## TaPbSe₂ (P6₃/mmc)
r²SCAN+SOC results
calculated Eg: 0.00 eV
measured: TaPbSe2 (P-6m2): band gap 0 eV (a metal, no gap)

## LiNbFeSn (F-43m), +1% biaxial strain in the (001) plane
MS2 results
calculated Eg: 0.73 eV

## YCo₃Ni₂ (P6/mmm), spins up-up-down
PBEsol+SOC results
calculated Eg: 0.00 eV

## Zr₂S (P6₃/mmc), at 2.5 GPa
HSE12s results
calculated Eg: 0.00 eV

## carbon dioxide-III, at 4 GPa
r²SCAN+D3(BJ) results
remark: doubtful: two programs disagree under rVV10
calculated Eg: 7.24 eV

## rhombohedral bismuth telluride (R-3m)
HISS results
calculated Eg: 0.94 eV
measured: band gap 0.13 eV (298 K)

## Y₂FeC (Immm), spins alternating (001) planes
r2SCAN results
calculated Eg: 0.00 eV

## Sr4GaSi3 (Pmm2)
LDA results
calculated Eg: 0.00 eV

## Na₂H₁₆SO₁₂ (P-1), +2.25% biaxial strain in the (001) plane
HSE06+D3 results
calculated Eg: 7.02 eV

## Ga₂Te₂S₃ (C2/m)
optB86b-vdW results
calculated Eg: 0.63 eV

## BaAu2SiSe4 (I222)
HSE06 results
calculated Eg: 1.65 eV

## Sc5PSe4 (I4/m)
SG4 results
calculated Eg: 0.00 eV

## ordered ScP₀.₅Sb₀.₅ (P6₃/mmc), on the lattice of Sc2PBi
PBEsol results
calculated Eg: 0.00 eV

## Mg₂HfZrRh₂Ga₂ (P-4m2), P-4m2 order with 67% unlike pairs
HSE06 results
calculated Eg: 0.00 eV

## Sn₃SeTe₂ (Immm)
HSE06 results
calculated Eg: 0.00 eV

## AgInOS (P2₁/c)
HSE06 results
calculated Eg: 1.13 eV